{"formula": "KCo4Al2As2", "sg": "P4/mmm", "xc": "r²SCAN", "bulk modulus [GPa]": 54}
{"formula": "AgCuO2", "sg": "C2/m", "xc": "r²SCAN", "bulk modulus [GPa]": 80, "experiment": "bulk modulus 118.2 GPa (high-pressure X-ray powder diffraction to 36 GPa)"}